Simulation summary

Formula & Space group & System & Theory & Remark & Result & experiment \\
\hline
K2NiF4-type Ba$_2$SnO$_4$ & - & (100) slab, 8.3 Å film & PET-OMat-S (machine-learned potential) & - & surface energy 0.7 J/m² & - \\
Ra$_2$CuInO$_4$ & P4/mmm & - & PBEsol & - & computed widest gap near the Fermi level 0.978 eV; computed gap between filled and empty levels 0.978 eV & - \\
TiIrAu & C2/m & Ag$_{\mathrm{Ir}}$, 1 in 12 & SOGGA & doubtful: it includes the strain energy of another functional's geometry & substitution energy 1.0 eV & - \\
Si$_{11}$C & Pmm2 & - & r2SCAN & - & lattice constant a 3.711 Å; lattice constant b 11.25 Å; lattice constant c 5.249 Å & - \\
β-HgS & F-43m & Mn substituting for Hg, 1 in 16 & AM05 & doubtful: it includes the strain energy of another functional's geometry & substitution energy -0.4 eV & - \\
YAuSi & P-62m & (10-10) surface, 6.0 Å film & PET-OMat-S (machine-learned potential) & - & surface energy 1.3 J/m² & - \\
MgLaPt$_2$Al$_2$ & P$\bar{3}$m1 & Cd$_{\mathrm{Mg}}$, 1 in 6 & r2SCAN & - & density of states within about 0.4 eV of the Fermi level 0.505 states/eV per atom & - \\
MgCdHg$_3$Te$_5$ & Cm & As$_{\mathrm{Te}}$ (next to 3 Cd and 1 Hg), 1 in 15 & optB88-vdW & - & computed gap between filled and empty levels 0.000 eV & - \\
Ta$_2$NbW$_2$Mo$_4$ & C2/m & (100) slab, 6.4 Å film & r2SCAN & - & density of states within about 0.2 eV of the Fermi level 0.889 states/eV per atom & - \\
CuNbO3 & P-1 & - & PBEsol & - & computed smallest direct gap 1.440 eV & CuNbO3 (C2/m): smallest direct gap = 2.09 eV (powder, diffuse reflectance) \\
Tl$_5$BiTe$_4$ & C2/m & (100) slab, 9.6 Å film & PBEsol & - & surface energy 0.2 J/m² & - \\
TiSiO$_4$ & P$\bar{4}$2$_1$m & (100) slab, 8.7 Å film & HSE06 & - & surface energy 0.8 J/m² & - \\
Ti$_4$CoAg & P4/mmm & V$_{\mathrm{Ag}}^{0}$, 24-atom cell, from the pure elements & r2SCAN & - & formation energy 1.5 eV & - \\
Ca$_2$IrNi$_4$Sb$_3$ & C222 & Fe$_{\mathrm{Ni}}$ (site 3 of 3), 1 in 12 & r²SCAN+rVV10 & - & substitution energy 0.3 eV & - \\
Pt$_2$SSe$_2$Te & P2$_1$ & 2D sheet, 2 layers & rev-vdW-DF2 & - & electron effective mass 0.63 electron masses & - \\
ThOs2 & Fd-3m & neutral Os vacancy, 24-atom cell, Os-rich & SCAN & doubtful: it includes the strain energy of another functional's geometry & formation energy 2.1 eV & - \\
Ir$_2$Rh$_7$ & P$\bar{3}$1m & (11$\bar{2}$0) slab, 7.0 Å film & PBEsol & doubtful & density of states within about 0.2 eV of the Fermi level 1.529 states/eV per atom & - \\
BaZrAs$_2$O$_8$ & P$\bar{3}$ & Sb$_{\mathrm{As}}$, 1 in 6 & r²SCAN+D3(BJ) & - & substitution energy 1.2 eV & - \\
Ba$_2$PdO$_2$F$_2$ & I4/mmm & K$_{\mathrm{Ba}}$, 1 in 10 & r2SCAN & - & lattice constant a 4.127 Å; lattice constant c 14.16 Å; mean distance from the doped site to its 8 nearest neighbours 2.826 Å; change in volume per atom -0.503 % & - \\
InGaSTe & R3m & 2D sheet, 3 layers & LDA & doubtful & electron affinity 5.8 eV & - \\
Cs3MnI5 & I4/mcm & neutral I vacancy (next to 6 Cs), 36-atom cell & r²SCAN+rVV10 & - & net spin moment of the cell 19 μB; largest spin moment on one atom 4.380 μB & - \\
In$_3$Se$_2$S$_2$ & C2/m & (110) slab, 7.4 Å film & PBEsol & - & density of states within about 0.2 eV of the Fermi level 0.390 states/eV per atom & - \\
Ga$_7$AlSb$_8$ & Cm & Sn$_{\mathrm{Ga}}$ (site 5 of 7), 1 in 21 & PBEsol & doubtful & substitution energy 0.7 eV & - \\
CrP$_4$ & C2/c & (001) slab, 7.9 Å film & PBEsol & doubtful & surface energy 1.1 J/m² & - \\
Au$_2$AsPO$_8$ & P$\bar{4}$ & - & vdW-DF & - & hole mass (harmonic mean over directions) 3.295 m_e & - \\
VRuCoNi & Pmmm & neutral Ni vacancy, 32-atom cell & r2SCAN & doubtful & density of states within about 0.4 eV of the Fermi level 0.662 states/eV per atom; spin polarisation near the Fermi level -32.64 %; net spin moment of the cell 11.57 μB; largest spin moment on one atom 1.700 μB & - \\
ZrSe$_3$ & P2$_1$/m & - & r²SCAN+D3(BJ) & - & lattice constant a 5.428 Å; lattice constant b 3.759 Å; lattice constant c 9.479 Å; β of the conventional cell 97.46 ° & a = 5.411, b = 3.749, c = 9.44 Å (on the paper's own axes) \\
Sr$_4$Zn$_2$AlSi$_5$ & P$\bar{6}$m2 & V$_{\mathrm{Si}}^{0}$ (site 2 of 4), 36-atom cell, from the pure elements & PBEsol & - & formation energy 0.1 eV & - \\
MnFeBr$_4$ & R$\bar{3}$m & V$_{\mathrm{Br}}^{0}$ (next to 3 Fe), 24-atom cell, from the pure elements & r²SCAN+rVV10 & doubtful: the cell, or its vacuum, may be too small for this result & formation energy 2.3 eV & - \\
V$_3$MnGa$_2$C$_2$ & P3m1 & Ti$_{\mathrm{Mn}}$, 1 in 4 & r2SCAN & - & lattice constant a 2.924 Å; lattice constant c 12.79 Å; mean distance from the doped site to its 3 nearest neighbours 2.068 Å; change in volume per atom 0.893 % & - \\
LaCuO$_3$ & Pbcm & - & r²SCAN+D3(BJ) & - & volume 14 Å³ per atom & LaCuO3 (P4/mmm): volume = 11.59 Å³/atom (diffraction) \\
TaW4Mo & P-3m1 & - & r2SCAN & - & lattice constant a 4.508 Å; lattice constant c 5.494 Å; density 17.38 g/cm³; mean distance to the nearest neighbour 2.741 Å; shortest distance between two atoms 2.738 Å & - \\